Calculated properties

Crystal, Space group, Case, Functional, Remark, Result, observed
GaN–amorphous SixHf1−xO2 (x = 0.7) interface, -, -, r²SCAN with hybrid band edges, a learned potential made the glass; this method failed a lab check: barrier for electrons, electron barrier 3.22 eV, -
"BaSnF6(01-12) (R-3)/Al2O3(01-12) (R-3c) junction, lattice match 2", -, -, r²SCAN+rVV10, -, work of separation 1.56 J/m²; shortest distance across 1.72 Å; interface dipole 0.110 eV, -
Ti6O(0001) (P-31c)/BaSi2O5(100) (Pnma) junction, -, -, r²SCAN+rVV10, -, shortest distance across 2.08 Å; interface dipole 4.50 eV, -
Fm-3m SrO(100) on Cmce Bi2TeO6(010), -, -, r²SCAN+rVV10 with HSE06 band edges, -, valence offset (film less substrate) 0.174 eV; conduction offset (film less substrate) 1.98 eV, -
"Pm-3m TiRu(100) on P63mc AlN(10-10), fit 2", -, -, r²SCAN+rVV10, this method failed a lab check: work of separation, work of separation 2.73 J/m², -
"HfC(100) (Fm-3m)/Lu2Si2O7(010) (C2/m) junction, lattice match 2", -, -, r²SCAN+rVV10, -, shortest distance across 2.29 Å; interface dipole 1.55 eV, -
I4/mmm Pt2Si(112) on Pna21 CdP2(100), -, -, r²SCAN+rVV10, this method failed a lab check: work of separation, work of separation 1.46 J/m², -
NdN(100) (Fm-3m)/CuBSe2(110) (I-42d) junction, -, -, r²SCAN+rVV10, -, work of separation 0.460 J/m²; shortest distance across 3.07 Å; interface dipole -0.550 eV, -
Ti8ON3, "C2/m, #12", "partner: Cu(111), face: (2 0 -1)", r²SCAN+rVV10, -, work of adhesion to Cu(111) by r2SCAN+rVV10 4.41 J/m²; wetting ratio with Cu(111) by r2SCAN+rVV10 1.18; energy of the interface with Cu(111) by r2SCAN+rVV10 0.40 J/m², -
YTaN2, Pnma, (012) surface, DFT (r2SCAN), -, work function 2.77 eV, -
SbI3(01-12) (R-3) covered by Y3Ge5(010) (Fdd2), -, -, r²SCAN+rVV10 with HSE06 band edges, this method failed a lab check: a barrier's change between two metals on one substrate, electron barrier 0.816 eV; hole barrier 1.37 eV, -
"RbErO2(0001) (R-3m)/AgAlSe2(103) (I-42d) junction, lattice match 3", -, -, r²SCAN+rVV10, -, work of separation 0.319 J/m²; shortest distance across 3.40 Å; interface dipole -3.40 eV, -
ZnSe2(100) (Pa-3) covered by RuAl(100) (Pm-3m), -, -, r²SCAN+rVV10 with HSE06 band edges, this method failed a lab check: a barrier's change between two metals on one substrate, electron barrier 0.468 eV; hole barrier 1.18 eV, -
amorphous SiO2/HfO2 interface modified by a layer of aluminum oxide, -, -, DFT (r2SCAN), a learned potential made the glass, added thickness 1.96 Å; energy per cation from its crystalline oxide 0.407 eV, -
P-421m BaSe3(100) on P63mc CuI(0001)A, -, -, r²SCAN+rVV10 with HSE06 band edges, -, valence offset (film less substrate) -0.889 eV; conduction offset (film less substrate) -1.63 eV, -
"R-3c Ga2O3(10-11) on P-3m1 Rb2PtC2(11-20), fit 2", -, -, r²SCAN+rVV10 with HSE06 band edges, -, valence offset (film less substrate) -3.61 eV; conduction offset (film less substrate) -0.467 eV, -
Sn(100) in contact with HfO2(111) (baddeleyite type), -, -, r²SCAN+rVV10, -, spacing 2.28 Å, -
InSbS3(001) (Pnma) covered by Au(111) (Fm-3m), -, -, r²SCAN+rVV10 with HSE06 band edges, this method failed a lab check: a barrier's change between two metals on one substrate, electron barrier 0.490 eV; hole barrier 1.66 eV, -
1L-BiOCl/1L-WTeSe, -, -, HSE06 with r²SCAN's spin-orbit shift, -, computed lower sheet's gap 1.49 eV; computed upper sheet's gap 3.51 eV, -
P63/mmc AuSn(0001) on Fm-3m K2Te(111), -, -, r²SCAN+rVV10, -, shortest distance across 2.68 Å; interface dipole 2.04 eV, -
TmTl(100) (Pm-3m)/CuInS2(110) (I-42d) junction, -, -, r²SCAN+rVV10, this method failed a lab check: work of separation, work of separation 2.39 J/m², -
Nb2O5(100) (C2/c)/SnO2(101) (P4_2/mnm) heterojunction, -, -, r²SCAN+rVV10 with HSE06 band edges, -, valence offset (film less substrate) -0.00144 eV; conduction offset (film less substrate) 1.25 eV, -
Im-3m Ir3Ge7(110) on Cmc21 Mg2PN3(100), -, -, r²SCAN+rVV10, this method failed a lab check: work of separation, work of separation 1.49 J/m², -
hexagonal cadmium(II) telluride, -, -, hybrid DFT (HSE06), -, computed band gap 1.61 eV, "CdTe (P63mc): band gap = 1.47 eV (film, UV-Vis absorption)"
"ZrN(100) (Fm-3m)/CoAl(100) (Pm-3m) junction, lattice match 2", -, -, r²SCAN+rVV10, -, work of separation 3.55 J/m²; shortest distance across 1.98 Å; contact potential -2.13 eV, -
bilayer Nb3TeCl7, -, -, r²SCAN+rVV10, this method failed a lab check: normal stiffness, normal stiffness 54.3 GPa/nm, -
WSe2(0001) (P6_3/mmc)/SnS(100) (Pnma) junction, -, -, r²SCAN+rVV10, -, work of separation 0.372 J/m²; shortest distance across 3.46 Å; interface dipole 0.0555 eV, -
SrSb2O6(10-11) (P-31m) covered by NiAl(111) (Pm-3m), -, -, r²SCAN+rVV10 with HSE06 band edges, this method failed a lab check: a barrier's change between two metals on one substrate, electron barrier 1.08 eV; hole barrier 3.77 eV, -
MgxZn1−xO (x = 0.125)/CdxZn1−xO (x = 0.1875) on Cd0.1875Zn0.8125O(10−10), -, -, HSE06 + spin-orbit coupling, -, electron barrier from the first layer into the second -0.521 eV; computed first layer's gap 2.60 eV; computed second layer's gap 1.95 eV, -
Au(001) in contact with fluorite-type CaF2(110), -, -, r²SCAN+rVV10, -, spacing 2.74 Å, -
P63/mmc Zr(10-11) on I41md NbP(101), -, -, r²SCAN+rVV10, -, work of separation 5.14 J/m²; shortest distance across 2.63 Å; contact potential -1.77 eV, -
Mg3NF3(100) (Pm-3m)/GaAs(110) (F-43m) junction, -, -, r²SCAN+rVV10, -, work of separation 0.386 J/m²; shortest distance across 1.99 Å; interface dipole -0.970 eV, -